compound	space group	system	theory	result	measured
ZrMoTe8	P422	-	PBE	a-axis length 6.567 Å; unit cell dimension c 7.028 Å; calculated density 6.619 g/cm3; ⟨dNN⟩ 2.869 Å	-
Nb2Mo3Co3	Amm2	-	PBE	a-axis length 4.383 Å; cell length b 5.200 Å; unit cell dimension c 10.16 Å; calculated density 9.331 g/cm3; ⟨dNN⟩ 2.579 Å	-
Hf2RuNiSi2	R-3m	at 6 GPa	LDA	a-axis length 3.874 Å; unit cell dimension c 22.18 Å; calculated density 9.898 g/cm3; ⟨dNN⟩ 2.452 Å; shortest Ni–X distance (X in the first shell) 2.380 Å; longest Ni–neighbour distance in the first coordination sphere 2.523 Å	-
γ-GeTe	Pnma	-1% biaxial strain in the (001) plane	r2SCAN+rVV10	a-axis length 11.89 Å; cell length b 4.143 Å; unit cell dimension c 4.291 Å; calculated density 6.292 g/cm3; ⟨dNN⟩ 2.837 Å; shortest Te–X distance (X in the first shell) 2.837 Å	unstrained GeTe (R3m): density = 6.14 g/cm³
NbP2Ta	Imm2, #44	-	PBE	a-axis length 3.333 Å; cell length b 3.347 Å; unit cell dimension c 11.43 Å; calculated density 8.750 g/cm3; ⟨dNN⟩ 2.536 Å	-
O6SnSr2Ti	P4mm, #99	-	LDA	a-axis length 5.565 Å; unit cell dimension c 3.985 Å; calculated density 5.891 g/cm3; ⟨dNN⟩ 2.079 Å	-
Cd2MgS4Zn	P3m1, #156	-	PBEsol	a-axis length 3.999 Å; unit cell dimension c 13.16 Å; calculated density 4.032 g/cm3; ⟨dNN⟩ 2.420 Å; shortest S–X distance (X in the first shell) 2.320 Å; longest S–neighbour distance in the first coordination sphere 2.520 Å	-
Ge2O8SiSn	Pm, #6	-	PBEsol	a-axis length 4.447 Å; cell length b 2.925 Å; unit cell dimension c 8.963 Å; calculated density 5.983 g/cm3; ⟨dNN⟩ 1.870 Å; conventional-cell β 90.62 degrees	-
AsClCrMn	P3m1, #156	4 GPa	PBEsol	a-axis length 3.511 Å; unit cell dimension c 5.988 Å; calculated density 5.644 g/cm3; ⟨dNN⟩ 2.473 Å; mean Cr-site bond distance (CN = 7) 2.534 Å	-
PbSe5Zn4	I4/mmm, #139	-	PBEsol	a-axis length 3.914 Å; unit cell dimension c 26.91 Å; calculated density 6.958 g/cm3; ⟨dNN⟩ 2.592 Å; shortest Se–X distance (X in the first shell) 2.542 Å; longest Se–neighbour distance in the first coordination sphere 2.912 Å	-
H2O	I4_1/amd, #141	-	r2SCAN+D3(BJ)	a-axis length 4.613 Å; unit cell dimension c 6.666 Å; calculated density 1.687 g/cm3; ⟨dNN⟩ 0.983 Å; min. NN distance for H 0.983 Å	a = 4.8, c = 6.99 Å (ice VIII, 110 K, metastable at atmospheric pressure), density = 1.5 g/cm³ (ice VIII, 110 K)
GaLu2Pt8Sb	R3m, #160	10 GPa	PBEsol	a-axis length 5.206 Å; unit cell dimension c 25.64 Å; calculated density 17.40 g/cm3; ⟨dNN⟩ 2.701 Å; shortest Ga–X distance (X in the first shell) 2.789 Å; longest Ga–neighbour distance in the first coordination sphere 2.789 Å	-
Au2O4Sr	I4_1/a, #88	-	r2SCAN	a-axis length 6.219 Å; unit cell dimension c 10.21 Å; calculated density 9.175 g/cm3; ⟨dNN⟩ 2.098 Å	a = 6.182, c = 10.17 Å (diffraction)
AlCu2Ni	Fm-3m, #225	6 GPa	PBEsol	a-axis length 5.647 Å; calculated density 7.846 g/cm3; ⟨dNN⟩ 2.445 Å; mean Cu-site bond distance (CN = 8) 2.445 Å	-
CoNiRuSi6	I4mm, #107	6 GPa	PBEsol	a-axis length 3.743 Å; unit cell dimension c 16.73 Å; calculated density 5.486 g/cm3; ⟨dNN⟩ 2.302 Å; shortest Co–X distance (X in the first shell) 2.269 Å; longest Co–neighbour distance in the first coordination sphere 2.296 Å	-
tetragonal LaO4V	-	-	r2SCAN	a-axis length 7.462 Å; unit cell dimension c 6.550 Å; calculated density 4.623 g/cm3; ⟨dNN⟩ 1.841 Å; shortest La–X distance (X in the first shell) 2.468 Å; longest La–neighbour distance in the first coordination sphere 2.554 Å	a = 7.458, c = 6.542 Å (X-ray diffraction)
AlAs3In6P4	R3m, #160	-	PBEsol	a-axis length 4.176 Å; unit cell dimension c 71.77 Å; calculated density 4.892 g/cm3; ⟨dNN⟩ 2.530 Å	-
O6Si2Sn	C222, #21	biaxial ε∥ = -1.5%, (100) plane	PBE	a-axis length 5.305 Å; cell length b 9.477 Å; unit cell dimension c 5.824 Å; calculated density 3.072 g/cm3; ⟨dNN⟩ 1.659 Å; shortest O–X distance (X in the first shell) 1.621 Å	-
CaCuO4Zr	I4mm, #107	-	PBEsol	a-axis length 3.745 Å; unit cell dimension c 11.43 Å; calculated density 5.361 g/cm3; ⟨dNN⟩ 2.029 Å	-
Mn2OS	R-3m, #166	ferromagnetically ordered	PBEsol	a-axis length 3.238 Å; unit cell dimension c 16.18 Å; calculated density 5.356 g/cm3; ⟨dNN⟩ 2.249 Å	-
AgBiV4O12	P-1	-1.5% uniaxial strain along [010]	PBE	a-axis length 5.668 Å; cell length b 7.178 Å; unit cell dimension c 7.376 Å; calculated density 4.210 g/cm3; ⟨dNN⟩ 1.790 Å; shortest V–X distance (X in the first shell) 1.628 Å	-
MoN7W6	Cm, #8	uniaxial strain ε = +0.5% along [010]	PBE	a-axis length 7.620 Å; cell length b 2.882 Å; unit cell dimension c 13.19 Å; calculated density 14.87 g/cm3; ⟨dNN⟩ 2.179 Å; shortest N–X distance (X in the first shell) 2.148 Å	-
AlIn2N3	Cmc2_1, #36	biaxial ε∥ = +2%, (001) plane	PBE	a-axis length 3.469 Å; cell length b 18.26 Å; unit cell dimension c 5.437 Å; calculated density 5.758 g/cm3; ⟨dNN⟩ 2.059 Å; shortest Al–X distance (X in the first shell) 1.919 Å	-
CoS3Sb	P4mm, #99	5 GPa	PBEsol	a-axis length 4.128 Å; unit cell dimension c 5.103 Å; calculated density 5.288 g/cm3; ⟨dNN⟩ 2.241 Å; shortest Sb–X distance (X in the first shell) 2.660 Å; longest Sb–neighbour distance in the first coordination sphere 2.660 Å	-